Calculated properties

1. tetragonal HfSiC2 (P-4m2): GGA-PBEsol bulk modulus B0 176 GPa
2. wurtzite BP (P63mc), at 16 GPa: PET-OMAD-S (machine-learned potential) bulk modulus B0 222 GPa [lab value: BP (zinc blende, F-43m) at ambient pressure: bulk modulus = 173 GPa (elastic measurements)]